DFT results

[r²SCAN] SnGeS3 in P21/c, sheet, 1 layer: valence band maximum below the vacuum level = 5.8 eV
[r²SCAN] ordered Si0.5Ge0.5(1 1 0) surface in Imm2, H-passivated thin film, t = 6.9 Å: valence band maximum below the vacuum level = 4.7 eV
[GGA-PBEsol] indium gallium antimonide (In2GaSb3) in Imm2, (1 0 0) facet, slab thickness = 4.5 Å: valence band maximum below the vacuum level = 4.8 eV
[rev-vdW-DF2] SnBiSbTe4 in C2/m, 2D form, 2L: valence band maximum below the vacuum level = 5.0 eV
[HSE06@PBE] 6H-ZnS(10-10) surface, slab thickness = 7.8 Å: valence band maximum below the vacuum level = 5.9 eV [expt.: ZnS (phase not stated): ionisation energy 7.5 eV (photothreshold)]
[rev-vdW-DF2] SnZnS2 in R3m, sheet, 2 layers (remark: doubtful): valence band maximum below the vacuum level = 5.7 eV
[DFT-LDA] alpha-GeSe, 2D form, 2L: valence band maximum below the vacuum level = 4.9 eV [expt.: GeSe (orthorhombic layered, Pnma): ionisation energy 5.48 eV (XPS)]
[GGA-PBE] B3 ZnO(1 1 0) surface, slab thickness = 6.5 Å: valence band maximum below the vacuum level = 6.0 eV [expt.: ZnO (P63mc): ionisation energy 7.4 eV]